DFT results

compound	space group	functional	remark	bulk modulus in HSE06 [GPa]	shear modulus in HSE06 [GPa]	Young's modulus in HSE06 [GPa]	experiment
Y<sub>2</sub>O<sub>2</sub>(O<sub>2</sub>)	C2/m	hybrid DFT (HSE06)	-	155	62	165	-
CuNiMnO<sub>4</sub>	Imma	hybrid DFT (HSE06)	-	162	39	108	-
zircon-type cerium(IV) orthosilicate	-	hybrid DFT (HSE06)	-	177	66	175	bulk modulus 171 GPa (zircon, powder, 300 K, high-pressure synchrotron XRD)
spinel MgRh<sub>2</sub>O<sub>4</sub>	Fd-3m	hybrid DFT (HSE06)	-	196	66	178	-
LaSbS<sub>3</sub>	P2<sub>1</sub>/c	HSE06+D3	relaxed again to an a axis 7% shorter than its try's	42	23	59	-
ScV<sub>3</sub>O<sub>9</sub>	C2/c	hybrid DFT (HSE06)	-	39	26	65	-
Mg<sub>3</sub>NF<sub>3</sub>	Pm-3m	hybrid DFT (HSE06)	-	118	89	214	-
Ga<sub>2</sub>AlN<sub>3</sub>	Cmc2<sub>1</sub>	hybrid DFT (HSE06)	-	204	121	302	-